We ran PET-OMat-S (machine-learned potential) on a (110) slab of Sc3Ga2N5 (No. 139) (8.8-Å-thick slab) and found that its E_surf is 0.93 J m-2.
We ran MACE-MPA-0 (machine-learned potential) on Cs2O (Fm-3m) and found that its atomic volume is 32.0 Å3/atom. Experiment gives Cs2O (R-3m) a volume of 33.10 Å³/atom (diffraction).
When a sheet of HfPtS2Se2 (No. 6) (2L) is calculated with PBE+D3(BJ), the calculated energy band gap is 0.26 eV.
We ran PET-OMat-S (machine-learned potential) on substitutional Nb on the W site (NbW) in delta-WN (No. 187) (1 out of 18) and found that its substitution energy is -2.00 eV.
When a sheet of WMoTe4 (No. 51) (1L) is calculated with vdW-DF, the electron affinity (EA) is 3.95 eV.
We ran HSE06@PBE on the (110) surface of AlSb (F-43m) (4.4 Å film) and found that its E_vac − E_VBM is 5.45 eV. As measured, it has an ionisation energy of 5.22 eV (single crystal, (110) face, 2e+17 carriers per cm³, 300 K, p-type, photoemission threshold).
When MgZnO2 (No. 160) (+3% biaxial strain in the (0001) plane ({111} of the parent cubic lattice)) is calculated with PBE0@PBE, the calculated largest spacing between adjacent energy levels near the Fermi level is 3.974 eV and the calculated ε(lowest unoccupied) − ε(highest occupied) is 3.974 eV. In experiments on MgZnO2 (alloy, P63mc), the band gap is 4.5 eV (film).
We ran optB88-vdW on a sheet of HfZrSe2Te2 (No. 10) (1L) and found that its calculated energy band gap is 0.00 eV.
We ran r2SCAN meta-GGA on a neutral Sn-on-Si antisite defect (SnSi) in SnSi3Ge4 (No. 215) (32-atom supercell) and found that its average outward movement of the atoms coordinating the defect site is 0.176 angstrom and its maximum host-atom displacement is 0.177 angstrom.
When a (11-20) slab of Pb4GeSeTe4 (No. 160) (8.8-Å-thick slab) is calculated with MS2, the E_vac − E_VBM is 4.77 eV.
We ran DFT (PBEsol) on the (11-20) surface of Li2Pt (P6/mmm) (12.5 Å film) and found that its N(E) within ~0.2 eV of EF is 0.262 states/eV per atom.
When a neutral Al-on-Ni antisite defect (AlNi) in Ni4Al3Sn (No. 229) (32-atom supercell, referenced to the pure elements) is calculated with PET-OMat-S (machine-learned potential), the formation enthalpy is 1.91 eV.
We ran DFT-LDA on RbC8 (No. 191) and found that its polycrystalline shear modulus in the Voigt-Reuss-Hill approximation is 74.50 GPa, its Hill-averaged Young's modulus is 182.9 GPa, its stiffness matrix element C11 is 638.1 GPa, its stiffness matrix element C12 is 98.61 GPa, its stiffness matrix element C13 is 10.21 GPa and its stiffness matrix element C33 is 54.65 GPa.
When a (111) film of Fe3Pt (about 9 Å thick, with Mn for the outermost Fe) is calculated with PW91, the N(E) within ~0.2 eV of EF is 1.129 states/eV per atom and the maximum site-projected spin moment is 3.502 μB.
When a sheet of BN is calculated with DFT (PBEsol), the a-axis length is 2.504 angstrom, the average nearest-neighbor distance ⟨dNN⟩ is 1.445 angstrom, the thickness d from the bottommost to the topmost atom is 0.000 angstrom and the average distance d_avg from B to the 3 nearest atoms is 1.445 angstrom.
We ran r2SCAN meta-GGA on a neutral Ge interstitial (Ge(i)) in PtPd3SiGe3 (No. 6) (32-atom supercell, referenced to the pure elements) (remark: doubtful: it includes the strain energy of another functional's geometry) and found that its formation enthalpy is 2.79 eV.